Simulation summary

With LDA, we obtain for α-Mg3Sb2 a lowest optical phonon at the zone centre (negative if imaginary) of 76.05 cm⁻¹.

Calculations on Ti3MoSi4 (Pmmm) with PET-MAD-S 1.6 (machine-learned potential) yield a volume of 14 Å³ per atom.

With r2SCAN, we obtain for ordered CdS0.25Se0.5Te0.25 (P3m1) (+1% biaxial strain in the (0001) plane) a lattice constant a of 4.416 Å, a lattice constant c of 14.14 Å, a density of 5.337 g/cm³, a mean distance to the nearest neighbour of 2.649 Å, a shortest distance from Te to its first shell of neighbours of 2.780 Å and a longest distance from Te to its first shell of neighbours of 2.843 Å.

Calculations on zircon-type ScPO4 (+2% biaxial strain in the (001) plane) with PBE yield a static dielectric constant of 13.

With r2SCAN, we obtain for pyrite-type PtP2 (Pa-3) a shear modulus (Hill average) of 132.5 GPa, a Young's modulus (Hill average) of 323.4 GPa, an elastic constant C11 of 438.5 GPa, an elastic constant C12 of 70.25 GPa and an elastic constant C44 of 106.0 GPa.

Calculations on Ni2AuIn3 (Cccm) (at 5 GPa) with SevenNet-l3i5 (machine-learned potential) yield a volume of 19 Å³ per atom.

With PBEsol, we obtain for rutile TiO2 (-1% biaxial strain in the (001) plane) an energy relative to the unstrained cell of 2.435 meV/atom and a mean in-plane stress, positive in tension of -3.811 GPa.

Calculations on HfNF (F-43m) with PET-MAD-S 1.6 (machine-learned potential) yield a longitudinal speed of sound in a polycrystal of 5.631 km/s, a transverse speed of sound in a polycrystal of 2.693 km/s and an elastic Debye temperature of 401.9 K.

With rev-vdW-DF2, we obtain for InB2N3 (P63/mcm) a density of 4.053 g/cm³, a mean distance to the nearest neighbour of 1.566 Å, a lattice constant a of 4.895 Å, a lattice constant c of 7.046 Å and a mean distance from the In site to its 3 nearest neighbours of 2.031 Å.

Calculations on Ta2V3Ge (P6_3/mmc) with PBE yield a lattice constant a of 4.995 Å and a lattice constant c of 8.417 Å. When Ta2V3Ge (P63/mmc) is measured, a = 5.048, c = 8.278 Å (C14 Laves, approximate composition).

Calculations on β-Ge3N4 (P6_3/m) (+2.4% biaxial strain in the (0001) plane, other dimensions held) with PBEsol (remark: doubtful) yield an energy relative to the unstrained cell of 18.51 meV/atom.

With PBEsol, we obtain for MnCo2Pd5 (Pm) a magnetic moment of 1.1 μB per atom.

Calculations on MoNbN2 (P4/mmm) with MACE-MPA-0 (machine-learned potential) (remark: without LO-TO splitting) yield a highest zone-center phonon of 349 cm⁻¹.

With MACE-MPA-0 (machine-learned potential), we obtain for L21 MnNi2Sn (-1% uniaxial strain along [110]) a volume of 14 Å³ per atom. As measured, unstrained MnNi2Sn (Fm-3m) has a volume of 13.91 Å³/atom (diffraction).

Calculations on tetragonal BaFe2As2 (I4/mmm) with PET-OMat-S (machine-learned potential) yield a volume of 20 Å³ per atom. Experiment gives it a volume of 20.43 Å³/atom (293 K, diffraction).

With SevenNet-0 (machine-learned potential), we obtain for VMoSi4 (C2/m) a bulk modulus of 201 GPa.